r²SCAN gives U₂LiRbS₅ (I4/mcm) a mh (∥ ab) of 5.5 m_e and a c-axis hole effective mass of 16 m_e.
r2SCAN+rVV10 predicts that C10H8Cl3NOS (P-1) has a mh* (19° from b*) of 11 m_e, a hole mass mh at 25 degrees from [1−11] of 18 m_e and a hole mass mh at 4 degrees from [10−1] of 50 m_e.
r2SCAN+rVV10 predicts that C₁₀H₁₆BrCuN₄S₂ (C2/c) has an effective hole mass mh parallel to [10−1] of 5.7 m_e.
r2SCAN+rVV10 predicts that GeS (P3m1) has a mh (∥ ab) of 2.4 m_e and a c-axis hole effective mass of 0.22 m_e. As measured, GeS (orthorhombic layered, Pnma) has a hole mass of 2.44 m_e (along c, 77 K, ARPES).